First-principles data

tetragonal Ir₅Al₄Ge (P4/mmm, tetragonal), +2% uniaxial strain along [110] by MACE-MPA-0 (machine-learned potential) => volume per atom 13.9 Å³ per atom
Y2AsN (P4/mmm) by PET-OMat-S (machine-learned potential) => volume per atom 20.1 Å³ per atom
orthorhombic Ca₂ThS₄ (Cmmm, orthorhombic) by r²SCAN+D3(BJ)-ATM => volume per atom 27.0 Å³ per atom
ZrV3Ru4 (P4/mmm) by MACE-MPA-0 (machine-learned potential) => volume per atom 14.8 Å³ per atom
monoclinic Sb₂STeSe (P2/m, monoclinic) by vdW-DF2 => volume per atom 32.1 Å³ per atom
rhombohedral InTe (R3̄m, rhombohedral) by rev-vdW-DF2 => volume per atom 36.4 Å³ per atom [experimental value: InTe (Fm-3m): volume 29.22 Å³/atom (diffraction)]
tetragonal InP (I4/m, tetragonal), at 1 GPa by SOGGA => volume per atom 20.3 Å³ per atom [experimental value: InP (F-43m) at ambient pressure: volume 25.27 Å³/atom (diffraction)]
tetragonal Cs₅CuO₂Te (P4/mmm, tetragonal), at 1 GPa by MACE-MPA-0 (machine-learned potential) => volume per atom 37.1 Å³ per atom
Fe2Pd2Al (R-3m) by EAM (force field) => volume per atom 13.5 Å³ per atom
Pb4Te2Br3Cl (Cm) by DFT-LDA => volume per atom 31.6 Å³ per atom
tetragonal BiAlO₂S (P4mm, tetragonal) by BLYP => volume per atom 16.3 Å³ per atom
trigonal Nb₂W₂VC₅ (P3m1, trigonal) by PET-OMat-S (machine-learned potential) => volume per atom 10.8 Å³ per atom
B1 ScN, +3% biaxial strain in the (110) plane by optB88-vdW => volume per atom 12.0 Å³ per atom [experimental value: unstrained ScN (Fm-3m): volume 10.94 Å³/atom (diffraction)]
tetragonal Pd₈Te (I4/mmm, tetragonal) by PET-OMat-S (machine-learned potential) => volume per atom 15.9 Å³ per atom
Sc2Co3Ir3B4 (Cmmm) by HSE03 => volume per atom 11.5 Å³ per atom
hexagonal CsNaS (P6̄m2, hexagonal) by SCAN => volume per atom 32.2 Å³ per atom [experimental value: CsNaS (P4/nmm): volume 30.43 Å³/atom (diffraction)]
tetragonal Y₂BiO₂ (I4/mmm, tetragonal), +3% uniaxial strain along [100] by HSE06 hybrid DFT => volume per atom 20.3 Å³ per atom
cubic Cu₂In (Fd3̄m, cubic) by SOGGA11 => volume per atom 16.1 Å³ per atom
YNiSb (F-43m) by DFT (PBEsol) => volume per atom 20.5 Å³ per atom [experimental value: volume 20.96 Å³/atom (diffraction)]
cubic Pt₂Si (Fm3̄m, cubic) by SCAN+rVV10 => volume per atom 14.8 Å³ per atom [experimental value: Pt2Si (I4/mmm): volume 15.49 Å³/atom (diffraction)]
monoclinic Cd₅ZnTe₃SSe₂ (Cm, monoclinic) by Stillinger-Weber (force field) => volume per atom 29.3 Å³ per atom
tetragonal CuGa₃Sb₂Te₂ (P4̄m2, tetragonal) by HSE06 hybrid DFT => volume per atom 28.3 Å³ per atom
monoclinic Ba₂Y₂O₅ (C2/m, monoclinic) by r²SCAN+D3(BJ)-ATM => volume per atom 17.2 Å³ per atom
tetragonal Cs₂SrF₄ (I4/mmm, tetragonal) by HISS+SOC => volume per atom 24.1 Å³ per atom
hexagonal ZnTe (P6₄22, hexagonal) by r2SCAN meta-GGA => volume per atom 25.9 Å³ per atom [experimental value: ZnTe (F-43m): volume 28.08 Å³/atom (diffraction)]
orthorhombic S (Cmcm, orthorhombic), at 2 GPa by DFT-LDA => volume per atom 19.6 Å³ per atom [experimental value: S (Fddd) at ambient pressure: volume 25.76 Å³/atom (298 K, diffraction)]
orthorhombic IrCoCu₂Al₄ (Cmm2, orthorhombic) by r²SCAN+SOC => volume per atom 12.8 Å³ per atom
tetragonal Ta₃W₂V (P4/mmm, tetragonal) by DFT-LDA => volume per atom 15.8 Å³ per atom
tetragonal ZrMg₂Ga (I4/mmm, tetragonal) by HSE06 hybrid DFT => volume per atom 20.6 Å³ per atom
cubic GaAl₃As₄ (P4̄3m, cubic) by WC => volume per atom 23.3 Å³ per atom
MgInAlO4 (R3m), +1% uniaxial strain along [0001] by MS0 => volume per atom 11.2 Å³ per atom
orthorhombic NbWMo₂Si₈ (Pmmm, orthorhombic) by DFT (PBEsol) => volume per atom 13.6 Å³ per atom